PET-OMat-S (machine-learned potential) gives the Ga<sub>2</sub>AlP<sub>3</sub> (100) surface (C2) (17.3 Å thick film) a surface energy of 0.83 J/m2. DFT-r2SCAN gives a neutral Hf-on-Ta antisite defect (site 5 of 5) in HfTa<sub>7</sub>C<sub>8</sub> (P2/m) (32-atom supercell) a density of states within about 0.4 eV of the Fermi level of 0.280 states/eV per atom. DFT-HSE06 predicts that the (100) surface of ZnP2 (Pna21) (9.2 Å film) has a mean distance to the nearest neighbour of 2.232 Å, a distance between the film's outermost nuclei of 7.403 Å and a shortest distance between two atoms of 2.168 Å. DFT-r2SCAN predicts that a substitutional F impurity at the O site (site 4 of 4) in Cu<sub>3</sub>Nb<sub>2</sub>O<sub>8</sub> (P-1) (site fraction 1/16) (remark: not the ground state) has a net spin moment of the cell of 5 μB and a largest spin moment on one atom of 0.667 μB. rev-vdW-DF2 predicts that Hf<sub>2</sub>ZrNbN<sub>4</sub> (R-3m) (remark: doubtful) has a density of states within about 0.4 eV of the Fermi level of 0.345 states/eV per atom. DFT (LDA) gives a substitutional In impurity at the Ge site in Ti<sub>2</sub>Ge (I4/mcm) (site fraction 1/8) a density of states within about 0.4 eV of the Fermi level of 0.803 states/eV per atom. PET-MAD-S 1.6+D3(BJ) (machine-learned potential) gives Cd<sub>2</sub>Zn<sub>2</sub>Te<sub>3</sub>S (Cm) an energy of formation of -0.59 eV/atom. DFT-HSE06 gives a neutral Sr vacancy in Sr2Au3Zn4Al (P-4m2) (30-atom cell, from the pure elements) (remark: doubtful: it includes the strain energy of another functional's geometry) a defect formation energy of 2.66 eV. DFT-PBEsol predicts that TiS<sub>2</sub> (P4<sub>2</sub>/mnm) has a volume of 18.9 Å³/atom. When TiS2 (C2/m) is measured, the volume is 39.12 Å³/atom (diffraction). HSEsol predicts that a (100) film of BaInP (about 8 Å thick (on the ordered crystal's own axes), with Ca for the outermost Ba) has a density of states within about 0.2 eV of the Fermi level of 0.208 states/eV per atom. DFT (LDA) gives Ga<sub>2</sub>AlAs<sub>3</sub> (I-4m2) a volume of 22.4 Å³/atom. DFT-r2SCAN predicts that a substitutional P impurity at the Te site (4-fold site) in Rh<sub>3</sub>Te<sub>8</sub> (R-3) (site fraction 1/24) has a lattice constant a of 9.167 Å, a lattice constant c of 11.11 Å, a mean distance from the doped site to its 4 nearest neighbours of 2.550 Å and a change in volume per atom of -2.057 %. WC gives a substitutional Ge impurity at the Ga site (next to 6 Ga, 3 Rh, 4 Ru and 1 Sc) in ScRu<sub>2</sub>RhGa<sub>4</sub> (R-3m) (site fraction 1/16) (remark: doubtful: it includes the strain energy of another functional's geometry) a substitution energy of 0.34 eV. BLYP predicts that the CaAl2Si2-type BaMg<sub>2</sub>As<sub>2</sub> (11-20) surface (P-3m1) (13.4 Å thick film) has a calculated band gap of 1.34 eV. DD-RSH-CAM gives Hf3ZrS5Se3 (P3m1) a calculated widest gap near the Fermi level of 0.862 eV and a calculated gap between filled and empty levels of 0.862 eV. r²SCAN+SOC predicts that a neutral Ba-on-Sr antisite defect in Ba<sub>2</sub>SrCa (P4mm) (vs. pure elements, 32 atoms/cell) (remark: doubtful: it includes the strain energy of another functional's geometry) has a defect formation energy of 0.04 eV.